Compound, Space group, observed, Method, Volume [Å³ per atom]
YHfGe2N5, P-42m, -, DFT-r2SCAN, 13
BaCoN, Pnma, -, DFT-r2SCAN, 21
Rb2Au2Sn, Fdd2, -, DFT-r2SCAN, 34
Nb2Cu2B, P4/mbm, -, DFT-r2SCAN, 13
GdTa3O9, P21/m, -, DFT-r2SCAN, 13
Zn2SnSb2Te, P3m1, -, r²SCAN+rVV10, 30
Ir2AsO5, P21/c, -, r²SCAN+rVV10, 12
Ru2Cu4Si, I4/mmm, -, DFT-r2SCAN, 12
CuMoO3, R-3c, -, r²SCAN+U, 11
FeOCl, Pmmn, volume 16.47 Å³/atom (diffraction), r²SCAN+U, 17
Ta3Ir3Bi2, R3m, -, r²SCAN+rVV10, 20
Ti2SiO6, P1, -, DFT-r2SCAN, 12
Tl2Ti2O7, Fd-3m, -, r²SCAN+U+rVV10, 12
W3O5, P21/c, -, DFT-r2SCAN, 13
VWCu2, Ibam, -, DFT-r2SCAN, 13
Mg2Fe2Se5, P2/c, -, r²SCAN+rVV10, 22